1. rhombohedral LaScB2O6 in #148, +0.75% [11-20] uniaxial strain: vdW-DF-C09 V/N 11.7 Å3/atom
2. spinel Co3S4: RPBE V/N 14.9 Å3/atom [observed: volume 14.84 Å³/atom (diffraction)]
3. tetragonal IrRhNiAl3 in #99: DFT-r2SCAN V/N 12.8 Å3/atom
4. orthorhombic Ti3V2N5 in #71, -0.5% [100] uniaxial strain: DFT-r2SCAN V/N 9.2 Å3/atom
5. MgFe2O4 in I41/amd, -1.6% uniaxial strain along [100]: DFT-PBEsol V/N 10.6 Å3/atom [observed: unstrained MgFe2O4 (P4122): volume 9.98 Å³/atom (diffraction)]
6. rock-salt ScSe in Fm-3m: DFT-PBEsol V/N 19.6 Å3/atom [observed: volume 20.09 Å³/atom (diffraction)]
7. trigonal GaAlNAs in #156, biaxially strained by -3% in the (0001) plane: DFT-PBEsol V/N 15.4 Å3/atom
8. MgSnN2 in R3m: DFT-PBE V/N 14.5 Å3/atom
9. cubic ZnPb3 in #225: DFT-PBE V/N 28.7 Å3/atom
10. Co7PtPd6 in P4/mmm: EAM (force field) V/N 13.1 Å3/atom
11. rhombohedral CsLuCl4 in #166: DFT-PBEsol V/N 29.4 Å3/atom
12. orthorhombic LiMgN: DFT-PBEsol V/N 10.3 Å3/atom